Calculated properties

## GeO₄Sn (Pmn2₁)
DFT-PBE results
ΔEf: -1.58 eV per atom

## Pt₃Ti (Pm-3m), with the lattice vectors of TiCo₃
DFT-r2SCAN results
average Fermi velocity: 3.924 10⁵ m/s

## w-aluminum nitride, (11-20) plane strained biaxially by -3%
PBE+D3(BJ) results
calculated energy band gap: 4.45 eV
experiment: unstrained AlN (2H, P63mc): band gap = 6.2 eV (direct)

## AlGa₃O₆ (Cm)
DFT-PBE results
mass per unit volume: 5.147 g/cm3
⟨dNN⟩: 1.853 angstrom
length of lattice vector a: 12.38 angstrom
b-axis lattice constant: 3.056 angstrom
c: 5.826 angstrom
β angle of the conventional unit cell: 103.5 degrees

## HfO₆Ta₂ (P-3m1)
DFT-PBEsol results
volume per atom: 10.1 Å^3/atom

## GeSi (R3m), (11-20) plane strained biaxially by +1%
PET-OMat-S (machine-learned potential) results
E_strain: 2.219 meV/atom
average in-plane stress (tensile positive): 1.621 GPa

## Ge2Si3C5 (P3m1)
GW (G0W0@PBE) results
calculated minimum direct energy gap: 4.116 eV

## wurtzite gallium antimonide (P6₃mc), -1.2% [11-20] uniaxial strain
DFT-r2SCAN results
remark: without LO-TO splitting
highest optical phonon frequency at Γ: 229 cm-1
experiment: unstrained GaSb (zinc blende, F-43m): highest zone-centre phonon = 225.6 cm⁻¹ (Raman scattering)

## Cd₂STe (P-4m2)
PET-OMAD-S+D3(BJ) (machine-learned potential) results
volume per atom: 28.2 Å^3/atom

## Co3NiGeSi3 (Pm)
DFT-r2SCAN results
remark: doubtful: it includes the strain energy of another functional's geometry
ΔEf: -0.35 eV per atom

## GST124 (R-3m)
DFT-PBEsol results
remark: doubtful
density of states within about 0.2 eV of the Fermi energy: 0.321 states/eV per atom

## InTe (Fm-3m), -1% uniaxial strain along [001]
PBE+D3(BJ) results
calculated energy band gap: 0.00 eV
experiment: unstrained InTe (I4/mcm): band gap = 0.22 eV (polycrystal, optical absorption)